Simulation summary

Compound  Space group  experiment  Theory  Remark  Longitudinal sound velocity vl (polycrystalline) [km s⁻¹]  Speed of sound (shear waves, polycrystal) [km s⁻¹]  θD^el [K]
Ru3IrS8  R-3  -  DFT-PBEsol  -  7.210  4.299  579.9
Ca4Po3Te  Pm-3m  -  DFT-PBEsol  -  3.427  1.988  204.8
Li3Hg2In3Se6S2  P1  -  DFT-PBEsol  -  3.276  1.620  183.7
NaLi2Ba3SbBi2  Amm2  -  DFT-PBEsol  -  3.086  1.805  185.3
TaNbMo10  C2/m  -  DFT-PBEsol  -  6.279  3.342  444.5
Sr4O3  P-43m  -  DFT-PBEsol  -  4.135  1.956  221.6
Zr4CoRu3Si4  P-1  -  DFT-PBEsol  doubtful: it relaxed to a cell whose proportions differ from the given one's by over 8%  6.567  3.589  477.7
Zn3CdSSe2Te  Pm  -  DFT-PBEsol  -  4.104  2.098  241.8
BeZn3TeS3  R3m  -  DFT (r2SCAN)  -  5.296  2.922  356.4
L12 Pt3Al  -  -  EAM (force field)  -  4.390  1.896  258.5
V2TiMoO8  Immm  -  DFT-PBEsol  -  8.712  4.637  711.4
BaMn2Bi2  P2_1/m  BaMn2Bi2 (ThCr2Si2-type tetragonal, I4/mmm): Debye temperature = 165 K (single crystal, calorimetric, relaxation calorimetry)  DFT-PBEsol  not the ground state  2.973  1.673  185.4
Cu2Ni2Zn4SiGe  P2/m  -  DFT-PBEsol  -  5.421  2.972  415.0
Pt5Ni7  C2/m  -  DFT-PBEsol  -  4.949  2.504  359.8
Cu3NiTe4  P-43m  -  MACE-MPA-0 (machine-learned potential)  -  2.244  1.260  141.8
MgScZrIr  F-43m  -  SevenNet-l3i5+D3(BJ) (machine-learned potential)  -  4.186  1.472  189.0
Li8Te3S  Pm-3m  -  DFT-PBEsol  -  4.291  2.601  313.3
RuRh2Co  R-3m  -  DFT (r2SCAN)  -  5.699  2.731  387.8
SrCo4RhP2  Immm  -  DFT-PBEsol  -  5.973  3.367  468.7
Sc6GeTe2S3  C2  -  DFT-PBEsol  -  5.609  3.197  389.3
Ta3Ti3In2  I4mm  -  DFT-PBEsol  -  4.398  2.200  280.8
VMn2Zn  P4/mmm  -  DFT (r2SCAN)  doubtful  5.097  3.211  436.8
InAl3As3Sb  Cm  -  DFT-PBEsol  -  4.915  2.733  307.8
GaAlSTeSe  P1  -  DFT-PBEsol  -  3.551  2.096  233.8